At the EAM (force field) level, ZrPd5 [Cmmm] shows a bulk modulus of 148 GPa.
According to DFT-HSE06, CoFeB$_2$ [Amm2, no. 38] (remark: doubtful) has a bulk modulus of 240 GPa.
According to DFT-PBEsol, ScPdAs [F-43m, no. 216] has a bulk modulus of 120 GPa.
According to DFT-PBEsol, AlRh2NiC [P4/mmm] has a bulk modulus of 243 GPa.
At the PET-OMAD-S (machine-learned potential) level, CaTlSbBr$_3$Cl$_3$ [P1, no. 1] shows a bulk modulus of 15 GPa.
At the PET-OMat-S (machine-learned potential) level, TiMoN$_2$ [P312, no. 149] shows a bulk modulus of 299 GPa.
At the DFT-PBEsol level, IrPt$_3$ [P4/mmm, no. 123] shows a bulk modulus of 310 GPa.
At the SevenNet-0 (machine-learned potential) level, Y$_3$RuAl$_3$Si$_2$ [P-62m, no. 189] shows a bulk modulus of 91 GPa.
According to DFT-PBEsol, Ta$_2$Ti$_3$Ni [R-3m, no. 166] has a bulk modulus of 164 GPa.
At the DFT-PBEsol level, ZrGeO$_4$ [I-4m2, no. 119] shows a bulk modulus of 180 GPa. Measurements on ZrGeO4 (I41/a) find a bulk modulus of 238 GPa (high-pressure angle-dispersive powder X-ray diffraction).
At the DFT-r2SCAN level, B2 ScRu shows a bulk modulus of 152 GPa.
According to PET-OMat-S (machine-learned potential), SbRuF6 [R-3] has a bulk modulus of 17 GPa.
At the PET-OMAD-S (machine-learned potential) level, ScTiRh [P-62m, no. 189] shows a bulk modulus of 119 GPa.
According to rVV10, HfW$_2$S$_2$Se$_4$ [P3m1, no. 156] has a bulk modulus of 43 GPa.
At the DFT-HSE06 level, Na$_6$H$_4$IBr [C2/m, no. 12] shows a bulk modulus of 18 GPa.
According to PET-MAD-S 1.6 (machine-learned potential), BaCa$_2$I$_2$Br$_4$ [C2, no. 5] has a bulk modulus of 21 GPa.
According to DFT (LDA), TiNbC$_2$ [P-6m2, no. 187] has a bulk modulus of 242 GPa.
At the PET-OMAD-S (machine-learned potential) level, AgNa$_2$YCl$_6$ [R3, no. 146] shows a bulk modulus of 28 GPa.
At the DFT-PBEsol level, CaPt$_3$Al$_2$ [P6/mmm, no. 191] shows a bulk modulus of 149 GPa.
According to DFT-r2SCAN, LiGdPtGe$_2$ [I-4m2, no. 119] has a bulk modulus of 105 GPa.
At the DFT-PBEsol level, TiMo$_5$Si$_4$ [P4/mmm, no. 123] shows a bulk modulus of 213 GPa.
At the DFT-PBEsol level, Ca$_2$HgCuP$_2$ [P-6m2, no. 187] shows a bulk modulus of 66 GPa.
According to DFT-HSE06, Mg3Se2Te [Imm2] has a bulk modulus of 44 GPa.
According to PET-MAD-S 1.6 (machine-learned potential), CaSnS2 [P4/mmm] has a bulk modulus of 58 GPa.
At the DFT-PBEsol level, KRb2P [Fm-3m] shows a bulk modulus of 15 GPa.
At the DFT-PBEsol level, Ca4TeSe3 [R-3m] shows a bulk modulus of 49 GPa.
At the DFT-PBEsol level, HfNb$_2$AlC$_4$ [Pmmm, no. 47] shows a bulk modulus of 273 GPa.
According to DFT-PBEsol, Ge$_3$Si$_{11}$ [I-4m2, no. 119] has a bulk modulus of 88 GPa.
At the DFT-r2SCAN level, In$_2$SnTe$_4$S [P1, no. 1] (remark: doubtful: it relaxed to a cell whose proportions differ from the given one's by over 8%) shows a bulk modulus of 13 GPa.
According to PET-OMAD-S (machine-learned potential), GaB$_4$P$_4$Sb [Imm2, no. 44] has a bulk modulus of 129 GPa.
At the DFT-PBEsol level, TaMoN$_2$ [Pmma, no. 51] shows a bulk modulus of 365 GPa.
According to MACE-MPA-0 (machine-learned potential), ZrTaNb2N4 [Pmm2] has a bulk modulus of 323 GPa.